With DFT (PBEsol), we obtain for Sn6PdCo in R-3 a lowest q = 0 optical phonon frequency ν_opt (minus sign if imaginary) of 28.16 1/cm.
With HSE06 hybrid DFT, we obtain for CdK2GeSe3S in Cmc2_1 an energy difference ΔE with respect to the Cm ordered configuration of -0.391 meV atom⁻¹.
With vdW-DF3-opt2, we obtain for GaLiK2F6 in Fm-3m (at 5 GPa) (remark: doubtful) a hole eff. mass (directional harmonic avg.) of 2.373 mₑ.
Calculations on Co6Ta7 in R-3m (+1% biaxial strain in the (0001) plane) with r2SCAN meta-GGA yield an ε_⊥ (normal to the (0001) plane) of -0.741 %.
Calculations on Al4Cu5Pt in P3m1 (-3.6% biaxial strain in the (0001) plane, other dimensions held) with BLYP yield a computed band gap of 0.00 eV.
With DFT (PBEsol), we obtain for Al2Ir3Mn in P-3m1 (at 10 GPa) a volume change of -3.598 %.
Calculations on TiNb2Ca3O9 in P-3m1 with DFT (PBEsol) yield a lowest q = 0 optical phonon frequency ν_opt (minus sign if imaginary) of -130.4 1/cm.
Calculations on ZrHfMg2Sb4 in P2/m with PET-MAD-S 1.6 (machine-learned potential) yield an E_f of -0.50 eV/atom.
With SCAN, we obtain for CoFeCr6B4 in Amm2 a density of states N(E) averaged over approximately E_F ± 0.4 eV of 0.693 states/eV per atom.
Calculations on AlFe2Re in F-43m with DFT (PBEsol) yield a lowest q = 0 optical phonon frequency ν_opt (minus sign if imaginary) of 194.0 1/cm.
Calculations on GaIn3N4 in R-3m with MACE-MPA-0 (machine-learned potential) yield a mean atomic volume of 12.1 Å³/atom.
With WC, we obtain for TiHfSr3O7 in I4mm (+0.75% biaxial strain in the (110) plane) a computed E_g (direct) of 2.101 eV.
With rev-vdW-DF2, we obtain for Ga2TeSe in P3m1 (P3m1 order with 33% unlike pairs) a mean atomic volume of 27.8 Å³/atom.
With DFT-LDA, we obtain for C24H15NF6O8S8 in P-1 an E_f of -0.35 eV/atom.
With vdW-DF3-opt1, we obtain for ZrTaCSn in P3m1 (P3m1 order with 33% unlike pairs) (remark: doubtful: it includes the strain energy of another functional's geometry) an energy difference ΔE with respect to the P-3m1 ordered configuration of -0.210 meV atom⁻¹.
Calculations on Hf4Ta3 in I4/mmm with MACE-MPA-0 (machine-learned potential) yield a Hill shear modulus of 29.79 GPa, a Young's modulus (Voigt–Reuss–Hill average) of 82.84 GPa, an elastic stiffness constant C11 of 151.5 GPa, an elastic stiffness constant C12 of 136.0 GPa, an elastic stiffness constant C13 of 106.9 GPa and an elastic stiffness constant C33 of 143.2 GPa.
With r2SCAN meta-GGA, we obtain for Al3W4 in I4/mmm (on the lattice of V4Al3) an average nearest-neighbor distance of 2.630 angstrom and an average nearest-neighbor distance at the 9-coordinate W site of 2.668 angstrom.
With PET-OMat-S (machine-learned potential), we obtain for Al3Co2Cu in I4/mmm a mean atomic volume of 12.1 Å³/atom.
With DFT (PBEsol), we obtain for Al2ZnGeN4 in Pm a mean atomic volume of 10.9 Å³/atom.
With OFR2, we obtain for uranium(V,VI) oxide in Cmmm (started as C222) a magnetization M of 0.18 μB per atom.
In the lab, ReSSe (alloy, P-1) shows an optical gap of 1.39 eV (exciton peak in optical absorption). Calculations on ReSSe in R3m with r²SCAN+rVV10 (remark: doubtful: it relaxed to a cell whose proportions differ from the given one's by over 8%) yield a computed band gap of 0.00 eV.
Calculations on Al2In3P3As2 in R3m (at 2 GPa) with HSE06 hybrid DFT yield a computed E_g (direct) of 1.621 eV.
With PBEsol+D3(BJ), we obtain for PH3 in Ama2 a mean atomic volume of 11.5 Å³/atom.
Calculations on CoLaBa2O6 in Fm-3m with PET-OMat-S (machine-learned potential) yield a mean atomic volume of 15.0 Å³/atom.